Co5Ga [#12] | r2SCAN | formation energy -0.02 eV/atom
CN [#58] | r2SCAN | formation energy 0.41 eV/atom
La4Ir3Ge [#25] | r2SCAN | formation energy -0.81 eV/atom
Zn3BeS4 [#160] | r²SCANh | formation energy -1.04 eV/atom
Bi2P2S3 [#166] | optB86b-vdW | formation energy -0.14 eV/atom
Sc2SiTe [#166] | r²SCAN+rVV10 | formation energy -1.09 eV/atom
ScHf3 [#63] | r2SCAN | formation energy 0.00 eV/atom
Ca3In2As4 [#58] | r²SCAN+rVV10 | formation energy -1.04 eV/atom
NaAlSe2 [#140] | B3LYP | formation energy -1.26 eV/atom
defect chalcopyrite CdGa2Te4 [I-4] | HSE06 | formation energy -0.49 eV/atom
La2Zn17 [R-3m] | r2SCAN | formation energy -0.30 eV/atom [measured: formation enthalpy = -473 kJ/mol (give or take 0.036, at 298 K, by solution calorimetry in tin)]
TaNb2C3 [#12] | r2SCAN | formation energy -0.66 eV/atom
SrBi2O4 [#12] | r²SCAN+rVV10 | formation energy -1.90 eV/atom
Sc5CS4 [#87] | r2SCAN | formation energy -1.90 eV/atom
Pd5SbP [#123] | r2SCAN | formation energy -0.47 eV/atom
TiCr3Al2C2 [#156] | r2SCAN | formation energy -0.28 eV/atom
quadruple perovskite YbCu3Mn4O12 | r²SCAN+U | formation energy -1.79 eV/atom
YCuW2O8 [P2/c] | r²SCAN0 | formation energy -2.44 eV/atom
Cu2Nb2O7 [#15] | r²SCAN+U | formation energy -2.12 eV/atom
BaSrZnP2 [#36] | r²SCAN+rVV10 | formation energy -1.12 eV/atom
CeAg2Si2 [#139] | r2SCAN | formation energy -0.45 eV/atom
rhombohedral Bi2Te3 | r²SCAN+D4 | formation energy -0.27 eV/atom [measured: formation enthalpy = -77.4 kJ/mol (298 K)]
Ca3Mg2Ni13 [#166] | r²SCAN+rVV10 | formation energy -0.10 eV/atom
CdSnSbP [#9] | r2SCAN | formation energy -0.11 eV/atom